Computed values

Compound, Space group, Case, Theory, Remark, Calculated electronic band gap [eV], experiment
Cs2K2Zn4Sb3P, Cm, -, hybrid DFT (HSE06), -, 0.77, -
α-tin(II) oxide, P4/nmm, +1.2% axial strain in the [110] direction, r2SCAN+D3(BJ), -, 0.18, unstrained SnO (P4/nmm): band gap = 0.7 eV
AgY3As2Te2, P-4m2, -, DFT (PBEsol), doubtful: it relaxed to a cell whose proportions differ from the given one's by over 8%, 0.62, -
boron antimonide, P4_2/mnm, -, B3PW91, -, 1.63, -
Ni4Ag3In3, P2/m, -, DFT (PBEsol), -, 0.00, -
SbAlCl6, C2/m, -0.5% isotropic strain within the (010) plane, GW (G0W0 from r2SCAN), -, 6.07, -
Ba5Sb2OTe, P4/mmm, -, hybrid DFT (HSE06), -, 1.11, -
TaW2Cu, Fm-3m, -, PBEsol+DMFT, -, 0.00, -
tin ditelluride, Pnnm, -, DFT (LDA), -, 0.00, -
NbW, Amm2, -, rSCAN, -, 0.00, -
Ag3LaGa2O6, C2/m, -, LAK, -, 1.62, -
Hf3NbO8, Cmmm, -, TASK, -, 0.00, -
C5H10N2O5, C2/c, at 0.5 GPa, HSE06+D3(BJ), -, 6.37, -
Zn4C, Pm-3m, -, DFT (PBEsol), -, 0.00, -
β-TeO2, Pbca, "+1.6% uniaxial strain along [001], other dimensions held", HSE06+D3, -, 3.50, unstrained TeO2 (Pbca): optical gap = 3.7 eV (optical absorption)
V5Se2S2, C2/m, +1.2% biaxial strain in the (001) plane, hybrid DFT (HSE06), -, 0.00, -
Ta5W4Ru, P4/mmm, -, N12, -, 0.00, -
BaSrCa4P2Bi2, I4mm, -, DFT (PBEsol), -, 1.06, -
titanous chloride, -, 2D slab, HSEsol, -, 2.53, -
InGeP, P63mc, -4.5% biaxial strain in the (11-20) plane, WC, -, 0.00, -
NbTa4PtAl2, Pm, -, HSEsol+SOC, -, 0.00, -
Sc4ZrAg, P4/mmm, +1.6% biaxial strain in the (001) plane, hybrid DFT (HSE06), -, 0.00, -
AgTeS2, Pmn2_1, -, TASK, -, 0.00, -
Ba2PrRuO6, P4/mmm, ordered P4/mmm structure with 67% unlike-atom pairs, PBEsol+DMFT, 4f levels left out, 0.00, -
Sn2Ge3Se2Te3, Imm2, -, hybrid DFT (HSE06), -, 0.18, -
C8H6N2O2S4, P-1, at 1.5 GPa, HISS, -, 2.04, -
C11b Cr2Al, -, -1% axial strain in the [100] direction, r2SCAN+rVV10, -, 0.00, -
CuZnGa2, Cmcm, -, HSE12+SOC, -, 0.00, -
AgGaS2, P3m1, on the lattice of AgAlS2, B3LYP, -, 2.03, unstrained AgGaS2 (I-42d): band gap = 2.7 eV
Rh4Zn3As, I4/mmm, on the lattice of Rh4Zn3Sb, hybrid DFT (HSE06), -, 0.00, -
Mo2Ru3, P3m1, pressure: 12 GPa, DFT (r2SCAN), -, 0.00, -
α-cristobalite GeO2, P41212, +1.2% shear strain between [100] and [001], r2SCAN+rVV10, -, 4.16, "unstrained GeO2 (rutile, P42/mnm): optical gap = 5.35 eV (direct-allowed transition)"